First-principles data

Ba2TiSnO6 (P4/mmm, #123), at 6 GPa
functional: PBE0
calculated band gap: 4.09 eV

SnZnSe2 (P-6m2, #187)
functional: PET-MAD-S 1.6 (machine-learned potential)
remark: doubtful: it includes the strain energy of another functional's geometry
energy of formation: -0.48 eV/atom

TaWSe2Te2 (P-6m2, #187), -3% uniaxial strain along [1-100]
functional: optB88-vdW
calculated band gap: 0.00 eV

SrAl2ZrO6 (R32, #155)
functional: PBEsol
lattice constant a: 5.269 Å
lattice constant c: 12.77 Å
density: 5.334 g/cm³
mean distance to the nearest neighbour: 1.959 Å
shortest distance from Al to its first shell of neighbours: 1.857 Å
longest distance from Al to its first shell of neighbours: 1.964 Å

Ru2B3 (P63/mmc), +0.5% biaxial strain in the (0001) plane
functional: PET-MAD-S 1.6 (machine-learned potential)
volume: 9.5 Å³/atom
expt.: unstrained Ru2B3 (P63/mmc): volume = 9.36 Å³/atom (diffraction)

Sc2Au2Sn (P4/mbm, #127)
functional: PBE
energy of formation: -0.76 eV/atom

HfZr3Si4 (Pm)
functional: SevenNet-0 (machine-learned potential)
remark: without LO-TO splitting
top optical phonon: 345 cm-1

hexagonal close-packed Ag
functional: r2SCAN
remark: without LO-TO splitting
top optical phonon: 161 cm-1

WS3 (P6/mmm), at 3 GPa
functional: PBEsol
density of states within about 0.4 eV of the Fermi level: 0.524 states/eV per atom

Hf3MoSi4 (Pm, #6)
functional: PBE
volume: 16.5 Å³/atom

ordered Ge0.5Si0.5O2 (P21, #4), -1.5% biaxial strain in the (001) plane
functional: PET-OMat-S+D3(BJ) (machine-learned potential)
volume: 13.8 Å³/atom

HfZrCN (R3m), -3.6% biaxial strain in the (10-10) plane
functional: CHGNet 0.3.0 (machine-learned potential)
energy relative to the unstrained cell: 33.98 meV/atom
mean in-plane stress, positive in tension: -13.17 GPa

Sb (Im-3m, #229)
functional: SevenNet-0 (machine-learned potential)
longitudinal speed of sound in a polycrystal: 2.828 km/s
transverse speed of sound in a polycrystal: 0.999 km/s
elastic Debye temperature: 112.6 K
expt.: Sb (R-3m): longitudinal speed of sound = 3.14 km/s (298 K), Debye temperature = 201 K; Sb (α-As type, R-3m): transverse speed of sound = 1800 m/s

Ga3PAs2 (Cm, #8)
functional: PBE0@PBE
calculated band gap: 2.24 eV

Sn2PbTe3 (P-3m1, #164)
functional: PBE
energy of formation: -0.32 eV/atom

GeBi2Te4, two-dimensional (2D) nanosheet, +1% biaxial strain in its plane
functional: PBEsol
calculated smallest direct gap: 1.056 eV

Ba2FeVO6 (Pmm2, #25)
functional: MACE-MPA-0 (machine-learned potential)
volume: 13.5 Å³/atom

ordered Sn0.125Si0.875 (P-43m, #215)
functional: PBE
bulk modulus: 79 GPa

ZnSnS3 (R3c)
functional: HSE06@PBE
calculated band gap: 1.22 eV

WC-type ZrS (P-6m2)
functional: LDA
volume: 17.0 Å³/atom
expt.: ZrS (P4/nmm): volume = 19.88 Å³/atom (diffraction)

YbTe (Fm-3m)
functional: MACE-MPA-0 (machine-learned potential)
volume: 31.8 Å³/atom
expt.: volume = 32.25 Å³/atom (diffraction)

ordered Mg0.5Zn0.5Se (P3m1, #156), +1.6% biaxial strain in the (0001) plane
functional: PET-OMAD-S (machine-learned potential)
volume: 24.7 Å³/atom

W5Ta (Cmmm, #65)
functional: MACE-MPA-0 (machine-learned potential)
bulk modulus: 348 GPa

Na4MgNi3F12 (Cmmm, #65)
functional: PBE+U
volume: 12.6 Å³/atom

Ti2CN (P4/mmm, #123), +1.5% biaxial strain in the (100) plane
functional: PBE
density of states within about 0.2 eV of the Fermi level: 0.330 states/eV per atom
mean Fermi velocity: 5.791 10⁵ m/s
energy relative to the unstrained cell: 7.502 meV/atom
mean in-plane stress, positive in tension: 8.180 GPa

Bi2MoO6 (Cmce, #64)
functional: PBEsol
volume: 13.2 Å³/atom
expt.: Bi2MoO6 (Pca21): volume = 13.62 Å³/atom (diffraction)

SnWS2Se2 (P2/m, #10)
functional: PET-MAD-S 1.6 (machine-learned potential)
remark: doubtful: it includes the strain energy of another functional's geometry
energy of formation: -0.43 eV/atom

Si3C2 (R3m, #160), on the lattice of Ge3C2
functional: LDA
calculated band gap: 0.00 eV

SnSi2C3 (Cm, #8)
functional: PBEsol
energy of formation: 0.75 eV/atom

ordered GaTe0.5Se0.5 (P-3m1, #164)
functional: PBE+D3(BJ)
elastic constant C33: 34.90 GPa
elastic constant C44: 9.83 GPa
Poisson's ratio (Hill average): 0.243

CrB-type WB, at 20 GPa
functional: r2SCAN
volume: 9.9 Å³/atom
expt.: WB (I41/amd) at ambient pressure: volume = 10.27 Å³/atom (diffraction)

YAlN2 (R-3m, #166)
functional: PET-MAD-S 1.6 (machine-learned potential)
energy of formation: -1.48 eV/atom